PW91 gives α-calcium (under +3% shear between [001] and [110]) a near-Fermi-level density of states (DOS, window half-width ≈ 0.2 eV) of 1.246 states/eV per atom, a polarization-averaged intraband plasma energy of 4.065 eV, an orientationally averaged ρλ figure of merit of 12.62 10⁻¹⁶ Ω m², a strain-induced change in total energy of 1.629 meV atom⁻¹ and a stress in shear of 0.443 GPa. PBEsol predicts that rock-salt LaP (space group Fm-3m) has a near-Fermi-level density of states (DOS, window half-width ≈ 0.2 eV) of 0.129 states/eV per atom, a Hill-averaged shear modulus G_H of 46.55 GPa, a modulus of elasticity (Hill average) of 116.5 GPa, an elastic stiffness constant C11 of 181.3 GPa, an elastic stiffness constant C12 of 26.37 GPa and an elastic stiffness constant C44 of 32.68 GPa. PW91 predicts that fluorite-type AuGa2 has a near-Fermi-level density of states (DOS, window half-width ≈ 0.2 eV) of 0.331 states/eV per atom and a Fermi velocity averaged over the Fermi surface of 11.38 10⁵ m/s. revPBE predicts that ZrVC (space group R3m) has a near-Fermi-level density of states (DOS, window half-width ≈ 0.2 eV) of 0.825 states/eV per atom and a Fermi velocity averaged over the Fermi surface of 3.071 10⁵ m/s. PBEsol gives NiAs-type palladium antimonide ((0001) plane strained biaxially by +1%) a near-Fermi-level density of states (DOS, window half-width ≈ 0.2 eV) of 0.467 states/eV per atom, a Fermi velocity averaged over the Fermi surface of 7.794 10⁵ m/s, a polarization-averaged intraband plasma energy of 6.717 eV, an intraband plasma frequency ω_p (E ∥ ab) of 6.825 eV, a Drude plasma energy ħω_p along the c axis of 6.497 eV and an orientationally averaged ρλ figure of merit of 9.866 10⁻¹⁶ Ω m². r²SCAN gives D022 TiAl3 (space group I4/mmm) a near-Fermi-level density of states (DOS, window half-width ≈ 0.2 eV) of 0.404 states/eV per atom and a Fermi velocity averaged over the Fermi surface of 4.993 10⁵ m/s. PBEsol gives rock-salt ZrN (space group Fm-3m) a near-Fermi-level density of states (DOS, window half-width ≈ 0.2 eV) of 0.326 states/eV per atom, a Fermi velocity averaged over the Fermi surface of 10.38 10⁵ m/s, a polarization-averaged intraband plasma energy of 8.935 eV and an orientationally averaged ρλ figure of merit of 6.558 10⁻¹⁶ Ω m². Measurements on ZrN (Fm-3m) find a plasma energy of 7.35 eV (film, 295 K, Drude-Lorentz fit to published optical spectra). LDA gives BaSn (space group Cmcm) a near-Fermi-level density of states (DOS, window half-width ≈ 0.2 eV) of 0.434 states/eV per atom and a Fermi velocity averaged over the Fermi surface of 2.995 10⁵ m/s. PBE predicts that NiAgRu2 (space group I4/mmm) has a near-Fermi-level density of states (DOS, window half-width ≈ 0.2 eV) of 1.253 states/eV per atom and a Fermi velocity averaged over the Fermi surface of 3.519 10⁵ m/s. PBEsol predicts that SrAl4 (space group I4/mmm) (on the lattice of SrGa4) has a near-Fermi-level density of states (DOS, window half-width ≈ 0.2 eV) of 0.261 states/eV per atom, a polarization-averaged intraband plasma energy of 4.294 eV, an intraband plasma frequency ω_p (E ∥ ab) of 4.938 eV, a Drude plasma energy ħω_p along the c axis of 2.559 eV, an orientationally averaged ρλ figure of merit of 21.35 10⁻¹⁶ Ω m² and an in-plane ρλ product of 16.71 10⁻¹⁶ Ω m². PBEsol gives Ti2AlC MAX phase (space group P63/mmc) (at 15 GPa) a near-Fermi-level density of states (DOS, window half-width ≈ 0.2 eV) of 0.337 states/eV per atom. LDA predicts that tetragonal lanthanum dicarbide (under biaxial strain of +2.4% in the (001) plane, other dimensions fixed) has a near-Fermi-level density of states (DOS, window half-width ≈ 0.2 eV) of 0.343 states/eV per atom, a Fermi velocity averaged over the Fermi surface of 7.261 10⁵ m/s, a strain-induced change in total energy of 11.66 meV atom⁻¹ and a half-trace of the in-plane stress tensor (compression negative) of 5.308 GPa. LDA predicts that NbIr (space group Pmma, #51) has a near-Fermi-level density of states (DOS, window half-width ≈ 0.2 eV) of 0.946 states/eV per atom and a Fermi velocity averaged over the Fermi surface of 4.326 10⁵ m/s. r²SCAN gives WNb (space group Pm-3m, #221) a near-Fermi-level density of states (DOS, window half-width ≈ 0.2 eV) of 0.611 states/eV per atom. PBEsol gives LaAuGe (space group P63mc) (at 0.5 GPa) (remark: doubtful) a near-Fermi-level density of states (DOS, window half-width ≈ 0.2 eV) of 0.174 states/eV per atom. PBE predicts that Sc3In (space group Pm-3m, #221) has a near-Fermi-level density of states (DOS, window half-width ≈ 0.2 eV) of 1.869 states/eV per atom, a Fermi velocity averaged over the Fermi surface of 1.692 10⁵ m/s, a Hill-averaged shear modulus G_H of 33.10 GPa, a modulus of elasticity (Hill average) of 84.15 GPa, an elastic stiffness constant C11 of 93.88 GPa and an elastic stiffness constant C12 of 45.03 GPa.